Simulation summary

Cr$_3$MoN$_2$ [Imm2] / r²SCAN / calculated band gap: 0.00 eV
zinc-blende LiF [F-43m] / TPSS (remark: doubtful: it includes the strain energy of another functional's geometry) / total energy with respect to the NaCl-type structure: 24.15 meV atom⁻¹
alpha-Bi$_2$SeO$_5$, (100) plane strained biaxially by -1.5% / r2SCAN+D4 / hole effective mass (harmonic mean over directions): 1.803 m_0
NiSBr [Pmmn], with the lattice vectors of CrSBr / rev-vdW-DF2 / mean NN distance: 2.332 Å / average distance from the Ni site to its 6 nearest neighbors: 2.369 Å
Cu2AuBi [F-43m] / GGA-PBEsol / formation energy per atom: 0.29 eV atom⁻¹
BiInO$_2$Se [I4mm] / GGA-PBE / electronic DOS in a window of about ±0.2 eV centered on the Fermi energy: 0.150 states/eV per atom
ordered Cs$_{0.5}$K$_{0.5}$Cl [R$\bar{3}$m], (0001) plane strained biaxially by +0.5% / SevenNet-0+D3(BJ) (machine-learned potential) / elastic strain energy: 0.125 meV atom⁻¹ / average of the two in-plane principal stresses (tension taken as positive): 0.109 GPa
Ta$_2$O$_5$ (tantalum pentoxide) [Cmmm], shear strain of +1.5% between the [010] and [100] directions / PET-OMat-S+D3(BJ) (machine-learned potential) / elastic strain energy: 0.143 meV atom⁻¹ / shearing stress (τ): 0.196 GPa
B2 RuAl [Pm-3m], +2% biaxial strain in the (111) plane / rev-vdW-DF2 / average volume per atom: 13.9 Å³/atom [experiment: unstrained RuAl (Pm-3m): volume 13.39 Å³/atom (diffraction)]
hexagonal silver oxide, (0001) plane strained biaxially by +1.5% / LDA / electronic DOS in a window of about ±0.2 eV centered on the Fermi energy: 0.586 states/eV per atom / mean carrier speed at the Fermi energy: 4.171 10⁵ m/s / elastic strain energy: 1.533 meV atom⁻¹ / average of the two in-plane principal stresses (tension taken as positive): 1.291 GPa
In5GaTe2Se4 [P3m1] / PBE+D3 (remark: doubtful: the gap is so narrow that the bands may be crossed or inverted) / calculated minimum vertical band gap: 0.165 eV
rock salt vanadium monoxide [Fm$\bar{3}$m] / LDA (remark: not the ground state; doubtful) / average volume per atom: 8.5 Å³/atom [experiment: volume 8.74 Å³/atom (diffraction)]
ordered Ba$_{0.5}$Sr$_{0.5}$Hf$_{0.5}$Ti$_{0.5}$O$_3$ [Pmmm], +0.75% axial strain in the [001] direction / GGA-PBE / average electron effective mass: 0.68 m_0
ordered In$_{0.375}$Ga$_{0.375}$Al$_{0.25}$N [P3m1] / GGA-PBE / lattice parameter a: 3.323 Å / c-axis lattice parameter: 21.82 Å / crystal density: 5.728 g/cm³ / mean NN distance: 1.985 Å
Sr2HfTiO6 [Amm2], -1.5% biaxial strain in the (100) plane / r²SCAN / average volume per atom: 12.8 Å³/atom
ordered ZrGe$_{0.5}$Si$_{1.5}$ [C2] / r²SCAN / calculated band gap: 0.00 eV